First-principles data

Task: estimate the DFT-PBEsol result for LiNbO3-type lithium metatantalate ((11-20) biaxial strain, ε = -1.2%).
Answer: total energy per atom referenced to zero strain 3.030 meV/atom and average in-plane normal stress (+ tensile, − compressive) -3.740 GPa

Task: estimate the GFN1-xTB (tight binding) result for GeSi2N4 [P21/m].
Answer: theoretical minimum direct band gap 3.884 eV

Task: estimate the MACE-MPA-0 (machine-learned potential) result for Cd4SbB3O10 [Cm].
Answer: V/N 13 A^3/atom

Q: What does HSE06@PBE give for α-caustic soda [Cmcm] (3 GPa)?
A: The theoretical band gap is 5.0 eV.

Task: estimate the WC result for Na6PBi [P-6m2] (+2.25% biaxial strain in the (0001) plane) (remark: without LO-TO splitting).
Answer: highest Γ-point phonon frequency 215 cm^-1

Q: What does DFT-PBEsol give for a two-dimensional structure of molybdenum(IV) selenide (uniaxial Δa/a_0 = +0.5%, with a the shortest lattice vector)?
A: The conduction band minimum below the vacuum level is 3.8 eV.

Q: What does LDA+SOC give for CdI2-type hafnium(IV) sulfide?
A: The theoretical minimum direct band gap is 1.561 eV.

In the lab, NaAgO (I-4m2) shows a volume of 17.37 Å³/atom (diffraction).
Q: What does MACE-MPA-0 (machine-learned potential) give for NaAgO [F-43m]?
A: The V/N is 16 A^3/atom.

Q: What does PBE+D3(BJ) give for NbW3S8 [Pmm2] ((010) biaxial strain, ε = +0.5%) (remark: doubtful)?
A: The D(E) averaged from about 0.4 eV below to about 0.4 eV above E_F is 0.229 states/eV per atom.

In the lab, AlSb (F-43m) shows a bulk modulus of 58.2 GPa (zincblende).
Q: What does DFT-r2SCAN give for aluminium antimonide [F-43m]?
A: The incompressibility is 56 GPa.

As measured, GaP (F-43m) has a volume of 20.24 Å³/atom (diffraction).
Q: What does DFT-PBE give for zinc-blende gallium monophosphide [F-43m]?
A: The V/N is 21 A^3/atom.

Task: estimate the DFT-r2SCAN result for Ge2Sn [I-4m2].
Answer: D(E) averaged from about 0.2 eV below to about 0.2 eV above E_F 0.042 states/eV per atom

Task: estimate the WC result for a two-dimensional structure of ordered Hf0.5Zr0.5TeSe (biaxial in-plane strain ε = +0.8%).
Answer: total energy per atom referenced to zero strain 1.294 meV/atom and mean in-plane 2D stress (positive = tensile) 0.595 N/m

Task: estimate the PET-OMat-S (machine-learned potential) result for La2AlInGeSi [Imm2] (-1.5% uniaxial strain along [100]).
Answer: total energy per atom referenced to zero strain 1.161 meV/atom and uniaxial stress (+ tensile, − compressive) -1.013 GPa

Task: estimate the PET-OMat-S+D3(BJ) (machine-learned potential) result for Cd2MgSeTe2 [P3m1].
Answer: single-crystal elastic constant C44 10.54 GPa, ν_H 0.364, polycrystalline longitudinal sound velocity 3.396 km/s, polycrystalline transverse sound velocity 1.571 km/s and Debye temperature Θ_D from the average sound velocity 166.1 K

Task: estimate the DFT-PBEsol result for NiCoO2 [R-3m] (remark: doubtful).
Answer: D(E) averaged from about 0.2 eV below to about 0.2 eV above E_F 0.482 states/eV per atom

Task: estimate the PBE+U result for In2ScAlO4 [P-3m1] (remark: without LO-TO splitting).
Answer: highest Γ-point phonon frequency 604 cm^-1

Q: What does rigid-ion Morse (force field) give for orthorhombic magnesium metasilicate perovskite (+0.75% strain applied along the [100] axis)?
A: The total energy per atom referenced to zero strain is 0.547 meV/atom and the uniaxial stress (+ tensile, − compressive) is 2.652 GPa.

In the lab, unstrained NiAl (Pm-3m) shows a volume of 11.96 Å³/atom (diffraction).
Q: What does MACE-MPA-0 (machine-learned potential) give for B2 nickel monoaluminide ((001) biaxial strain, ε = +0.75%)?
A: The V/N is 12 A^3/atom.

In the lab, unstrained GdRu2 (MgZn2 type, P63/mmc) shows a saturation moment per atom of 2.1 μB (0 K).
Q: What does WC give for GdRu2 [Fd-3m] ((001) biaxial strain, ε = +2.4%)?
A: The magnetic moment is 2.2 μB/atom.

Task: estimate the PET-MAD-S 1.6 (machine-learned potential) result for Pu2C3-type dilanthanum tricarbide ((001) biaxial strain, ε = +0.8%).
Answer: total energy per atom referenced to zero strain 1.210 meV/atom and average in-plane normal stress (+ tensile, − compressive) 1.425 GPa

Q: What does MACE-MPA-0 (machine-learned potential) give for Mg2TiSiO6 [R3] (-3.6% strain applied along the [0001] axis)?
A: The total energy per atom referenced to zero strain is 10.64 meV/atom and the uniaxial stress (+ tensile, − compressive) is -9.669 GPa.

Q: What does HSEsol give for ordered GaTe0.25Se0.25S0.5 [P3m1]?
A: The theoretical band gap is 1.0 eV.

Q: What does r2SCAN+D3(BJ) give for ordered In0.5Ga0.5Se0.75Te0.25 [P3m1]?
A: The E_f is -0.6 eV/atom.

Task: estimate the DFT-PBE result for Fe4Co4CN [P4/mmm] (remark: doubtful: it includes the strain energy of another functional's geometry).
Answer: E_f 0.1 eV/atom

Task: estimate the CHGNet 0.3.0 (machine-learned potential) result for Sr2TiMoO6 [I4/m] (uniaxial strain ∥ [100]: -4.5%, transverse dimensions constant).
Answer: total energy per atom referenced to zero strain 16.09 meV/atom and uniaxial stress (+ tensile, − compressive) -9.774 GPa

Q: What does DFT (LDA) give for ScGaAl2O6 [R3]?
A: The conduction-band effective mass is 0.49 m₀.

In experiments on Al2O3 (R-3c), the band gap is 8.8 eV (α, direct).
Task: estimate the HSE06+D3(BJ) result for sapphire (aluminium oxide).
Answer: theoretical minimum direct band gap 7.685 eV

Task: estimate the SCAN result for Ge7C [P3m1] (remark: doubtful).
Answer: D(E) averaged from about 0.2 eV below to about 0.2 eV above E_F 0.066 states/eV per atom

Task: estimate the DFT-PBEsol result for NbP [P-6m2] (-1.5% biaxial strain in the (10-10) plane).
Answer: V/N 15 A^3/atom

Task: estimate the DFT-PBEsol result for HfZrMo2C4 [C2/m] (-0.8% biaxial strain in the (001) plane).
Answer: V/N 11 A^3/atom

Task: estimate the DFT-r2SCAN result for ordered Ge0.5Si0.5O2 [Cmmm] (+1.2% strain applied along the [100] axis).
Answer: lowest zone-centre optic mode frequency (negative when imaginary) 198.1 cm^-1 and ε_∞ (isotropic average) 3.615